Computed values

* rock salt sodium chloride in Fm-3m, #225: PW91 m$_{e}$* 0.40 m0
* zinc blende ZnS: PBEsol+D3(BJ) m$_{e}$* 0.16 m0 [measured: electron mass 0.2 m_e (infrared cyclotron resonance in pulsed fields)]